Simulation summary

* Zr$_4$GeC$_2$ (Cmcm): r2SCAN+rVV10 bulk modulus K 170 GPa
* Fe$_2$Si$_3$ (P-3m1), nickel dissolved at low concentration: r2SCAN solution energy of Ni relative to its pure element -1.14 eV, enthalpy of dissolution per Ni atom at saturation -0.37 eV, relaxation volume of the Ni solute 0.6 Å³
* CrB-type ScSi (Cmcm), no spin: r2SCAN cell volume per atom 18 Å³/atom
* ScInTe$_2$ (R-3m), (0001)-oriented surface: r2SCAN+rVV10 surface formation energy 0.3 J/m²
* MgNb2O6 (Pbcn): HSE06 theoretical smallest valence-to-conduction band separation at the same k-point 5.20 eV, theoretical band gap in the presence of spin-orbit coupling 5.20 eV; vs measured: optical gap = 4.2 eV (single crystal, 15 K, optical absorption edge)
* Ag$_2$HgSnSe$_2$S$_2$ (C2): HSE06 formation energy -0.3 eV per atom
* ZnAlON (Pmc2$_1$): r2SCAN separation between the STH level and the top of the valence band 0.70 eV, hole self-trapping energy 0.11 eV
* K$_2$P (R-3m): r2SCAN+rVV10 D$_{calc}$ 1.99 g/cm³, formation energy with respect to competing phases 30 meV/atom, E$_{coh}$ per atom 2.22 eV per atom
* geikielite (magnesium metatitanate) (R-3), (10-14)-oriented surface: PBEsol E$_{vac}$ − E$_{VBM}$ 6.9 eV
* MnCo$_2$Ga$_3$ (P4/mmm): r2SCAN formation energy -0.2 eV per atom
* Hf$_2$NbSi$_2$ (P4/mbm), (201)-oriented surface: r2SCAN surface formation energy 2.3 J/m²
* Pd$_4$Se (P-42$_1$c): r2SCAN r2SCAN-calculated hydrogen adsorption energy ΔE_H -0.60 eV, r2SCAN-calculated sulfur adsorption energy ΔE_S -1.61 eV, r2SCAN adsorption energy of H relative to that of S 1.01 eV
* Bi$_7$Ti$_{16}$SbO$_{44}$ (P1): G0W0 with spin-orbit coupling theoretical band gap 3.9 eV
* Cu$_2$PSe$_3$ (Imm2), (101)-oriented surface: the study of adsorption in HSE06 (starting from r2SCAN's structures) HSE06 ΔE$_{ads}$(H) -0.78 eV
* Zr$_3$Ge (P4$_2$/n), Si interstitial: r2SCAN binding energy of a single interstitial Si atom 0.23 eV, change in cell volume induced by one extra silicon atom 17.8 Å³, difference in total cell magnetic moment (with minus without one interstitial Si atom) 0.00 μ_B
* HfZr$_3$N$_2$ (P-3m1), antimony dissolved at low concentration: r2SCAN solution energy of Sb relative to its pure element 1.11 eV, enthalpy of dissolution per Sb atom at saturation 3.04 eV, relaxation volume of the Sb solute 6.9 Å³
* cobalt gallate (CoGa$_2$O$_4$) (P4$_1$22): r2SCAN formation energy -1.8 eV per atom
* CaMgPb (Pnma), (013) surface: r2SCAN vacuum work function 3.5 eV
* zircon-type terbium orthophosphate: r2SCAN D$_{calc}$ 5.82 g/cm³, formation energy with respect to competing phases -200 meV/atom
* Zr$_7$Co$_3$ (P6$_3$mc), (30-31)-oriented surface, no spin: r2SCAN surface formation energy 1.9 J/m²
* Ba2ZnO3 (C2/c): r2SCAN (on a learned potential's structures, which DFT didn't relax again where its forces were small, with any size correction from that potential's own relaxations) copper interstitial migration energy along the most favorable pathway 0.934 eV
* La$_{15}$Cu$_{16}$InO$_{48}$ (R3): r2SCAN+U D$_{calc}$ 7.18 g/cm³, formation energy with respect to competing phases 32 meV/atom
* Cu$_2$In$_2$SeS$_3$ (C2): HSE06 theoretical band gap 1.1 eV; vs measured: CuInS1.5Se0.5 (alloy, I-42d): band gap = 1.3 eV (film, spray pyrolysis)
* HoHg3 (P63/mmc): r2SCAN D$_{calc}$ 13.85 g/cm³, formation energy with respect to competing phases -45 meV/atom, density of states at the Fermi energy 0.44 per eV per atom
* Mg$_{18}$Zn$_{17}$SnSe$_{18}$S$_{18}$ (P3m1): r2SCANh cell volume per atom 23 Å³/atom
* FeRh$_7$ (Fm-3m): r2SCAN D$_{calc}$ 11.84 g/cm³, formation energy with respect to competing phases -6 meV/atom, E$_{coh}$ per atom 5.41 eV per atom, density of states at the Fermi energy 0.90 per eV per atom
* TiSi2-type titanium digermanide, (001)-oriented surface: r2SCAN (remark: on (001), with the saddle 0.28 eV below the gas) E$_a$(H$_2$O(g) dissociative adsorption, r2SCAN) 0.00 eV
* defect chalcopyrite ZnGa2S4 (I-4): DD-r2SCANH with spin-orbit coupling theoretical band gap 4.1 eV
* maslovite (BiPtTe), (201)-oriented surface: r2SCAN surface formation energy 0.6 J/m²
* CsCl-type ScRu: r2SCAN cell volume per atom 16 Å³/atom; vs measured: volume = 16.43 Å³/atom (diffraction)
* KSrTa$_2$O$_6$ (P4/mmm), (100)-oriented surface: r2SCAN+rVV10 surface formation energy 1.4 J/m²
* CrPt2 (P4/mmm): r2SCAN formation energy -0.4 eV per atom